{"compound": "Mn4NiC2As", "space_group": "P-6m2", "method": "hybrid DFT (HSE06)", "remark": "doubtful", "atomic volume [Å³ per atom]": 12.1}
{"compound": "AgCd2GaS4", "space_group": "Pmn2_1", "system": "-4.5% biaxial strain in the (001) plane", "method": "DD-RSH-CAM", "computed direct band gap [eV]": 2.423, "expt.": "unstrained AgCd2GaS4 (Pmn21): band gap = 2.28 eV (single crystal, 297 K, optical absorption edge)"}
{"compound": "LaMnTiSn2", "space_group": "I-4m2", "method": "DFT (r2SCAN)", "remark": "doubtful", "ΔEf [eV atom⁻¹]": -0.50}
{"compound": "Zn7S2Te5", "space_group": "R3m", "method": "DFT (r2SCAN)", "atomic volume [Å³ per atom]": 25.9}
{"compound": "C4Br6", "space_group": "R-3m", "system": "at 4.5 GPa", "method": "TASK", "computed E_gap [eV]": 3.09}
{"compound": "TiNb2TaC4", "space_group": "P2/m", "method": "PET-OMat-S (machine-learned potential)", "lowest zone-centre optic mode frequency (negative when imaginary) [cm⁻¹]": 113.5}
{"compound": "PuZn2", "space_group": "Fd-3m", "method": "mBEEF", "magnetic moment per atom [μ_B/atom]": 1.95}
{"compound": "CuAlOSe", "space_group": "P4/nmm", "method": "r²SCAN+rVV10", "ΔEf [eV atom⁻¹]": -1.28}
{"compound": "Fe9Al2Ga", "space_group": "C2/m", "system": "C2/m order", "method": "DFT (r2SCAN)", "computed E_gap [eV]": 0.00}
{"compound": "PbFe4As10O22", "space_group": "P-1", "system": "+1% biaxial strain in the (001) plane", "method": "hybrid DFT (HSE06)", "remark": "not the ground state", "highest spin moment of any atom [Bohr magnetons]": 4.205}
{"compound": "SrMg5P4", "space_group": "P-3m1", "method": "SOGGA", "hole effective mass (harmonic mean over directions) [m_e]": 0.296}
{"compound": "C5H8NO3PSe", "space_group": "P2_1/c", "method": "rVV10", "remark": "doubtful", "me* [m_e]": 7.41}
{"compound": "Cs2Li2RhO4", "space_group": "Immm", "system": "+3% biaxial strain in the (001) plane, other dimensions held", "method": "hybrid DFT (HSE06)", "remark": "doubtful: the k-points may have missed a band edge, or a crossing of bands", "computed E_gap [eV]": 1.88}
{"compound": "GdTlSe2", "space_group": "R-3m", "method": "DFT (r2SCAN)", "magnetic moment per atom [μ_B/atom]": 1.75}
{"compound": "PtZn8", "space_group": "I4/mmm", "system": "+1% biaxial strain in the (001) plane", "method": "DFT (r2SCAN)", "remark": "doubtful", "E_strained − E_unstrained [meV/atom]": 0.973}
{"compound": "LaPtSbO6", "space_group": "P312", "method": "SCAN", "remark": "doubtful", "me* [m_e]": 2.90}
{"compound": "C2H18CdN2O12S2", "space_group": "P-1", "method": "rVV10", "computed direct band gap [eV]": 4.507}
{"compound": "Ti2CoMg", "space_group": "F-43m", "method": "PET-OMat-S (machine-learned potential)", "B0 [GPa]": 102}
{"compound": "TaV3Co4Ge4", "space_group": "P-1", "method": "DFT-PBEsol", "atomic volume [Å³ per atom]": 12.8}
{"compound": "CaMnPH", "space_group": "P6_3mc", "method": "DFT (r2SCAN)", "remark": "not the ground state", "magnetic moment per atom [μ_B/atom]": 1.12}
{"compound": "PdAgSb4", "space_group": "P4/mmm", "method": "DFT-PBEsol", "computed E_gap [eV]": 0.00}
{"compound": "C2H2N2O", "space_group": "Pnma", "system": "at 1 GPa", "method": "r²SCAN+D3(BJ)", "remark": "doubtful: it relaxed to a cell whose proportions differ from the given one's by over 8%", "atomic volume [Å³ per atom]": 10.1}
{"compound": "IrCo2NiAl4", "space_group": "R-3m", "method": "MACE-MPA-0 (machine-learned potential)", "elastic stiffness constant C44 [GPa]": 74.99, "polycrystalline Poisson's ratio ν (Hill average)": 0.300, "longitudinal sound speed in the polycrystalline material [km/s]": 6.245, "transverse elastic wave velocity in the polycrystal [km/s]": 3.338, "Debye characteristic temperature from elastic data [K]": 480.6}
{"compound": "MoRu3Ni2", "space_group": "Amm2", "system": "-1% uniaxial strain along [100]", "method": "DFT (r2SCAN)", "computed E_gap [eV]": 0.00}
{"compound": "FeMnSe3", "space_group": "Cmc2_1", "method": "SevenNet-l3i5 (machine-learned potential)", "lowest zone-centre optic mode frequency (negative when imaginary) [cm⁻¹]": 83.83}
{"compound": "K2TeBr4I2", "space_group": "C2/m", "method": "PET-MAD-S 1.6+D3(BJ) (machine-learned potential)", "remark": "without LO-TO splitting", "top zone-centre optical mode [cm⁻¹]": 194}
{"compound": "PbGe3Te4", "space_group": "R3m", "system": "at 2 GPa", "method": "DFT (r2SCAN)", "optical transition energy (median) [eV]": 2.084}
{"compound": "C2H2N2S", "space_group": "Pnma", "system": "at 8 GPa", "method": "MACE-MPA-0+D3(BJ) (machine-learned potential)", "lowest zone-centre optic mode frequency (negative when imaginary) [cm⁻¹]": 67.91}
{"compound": "Ga2TeSe4", "space_group": "C2/m", "method": "HSE06+D3", "a-axis lattice constant [Å]": 12.80, "length of lattice vector b [Å]": 3.867, "c lattice constant [Å]": 9.601, "mass per unit volume [g/cm3]": 5.061, "nearest-neighbor distance averaged over all atoms [Å]": 2.446, "conventional unit cell angle β [deg]": 126.4}
{"compound": "Pb4Sn4SeTe7", "space_group": "R3m", "method": "mTASK", "hole effective mass (harmonic mean over directions) [m_e]": 0.097}
{"compound": "KReBr6", "space_group": "R-3", "system": "-3% biaxial strain in the (0001) plane", "method": "DFT (LDA)", "magnetic moment per atom [μ_B/atom]": 0.25}
{"compound": "Mn2Co3Ga", "space_group": "P-3m1", "method": "DFT-PBEsol", "spin polarisation near the Fermi level [%]": 70.39, "highest spin moment of any atom [Bohr magnetons]": 2.653}